Computed values

crystal & symmetry & system & functional & remark & mean atomic volume [Å³/atom] & measured \\
\hline
rhombohedral BaTiO$_3$ & R3m & at p = 6 GPa & rigid-ion Morse (force field) & doubtful & 12.4 & BaTiO3 (R3m) at ambient pressure: volume 12.85 Å³/atom (diffraction) \\
HgZn$_2$SeTe$_2$ & I$\bar{4}$m2 & - & PET-OMat-S (machine-learned potential) & - & 29.7 & - \\
NaH & Fm$\bar{3}$m & - & WC & - & 13.8 & volume 14.53 Å³/atom (diffraction) \\
B2 MgAu & Pm-3m & - & AM05 & - & 17.3 & volume 17.31 Å³/atom (diffraction) \\
CaMgAsI & Pmm2 & - & PBE+SOC & - & 37.7 & - \\
ordered ZnS$_{0.5}$Se$_{0.5}$ & Ima2 & - & DFT-PBEsol & - & 20.8 & - \\
MoPtSe$_4$ & P$\bar{6}$m2 & - & DFT (LDA) & - & 19.7 & - \\
Hf$_2$ZrTiO$_8$ & R3m & at p = 4 GPa & DFT-r2SCAN & - & 10.3 & - \\
CeLaRu$_4$ & F$\bar{4}$3m & at p = 12 GPa & MACE-MPA-0 (machine-learned potential) & - & 17.3 & - \\
Sr$_3$Fe$_2$O$_5$Br$_2$ & I4/mmm & - & DFT-PBEsol & - & 16.2 & volume 16.56 Å³/atom (diffraction) \\
rock-salt PbTe & Fm$\bar{3}$m & - & RPBE & - & 36.6 & volume 33.90 Å³/atom (diffraction) \\
CoZnO3 & R-3 & - & DFT-PBEsol & - & 9.3 & - \\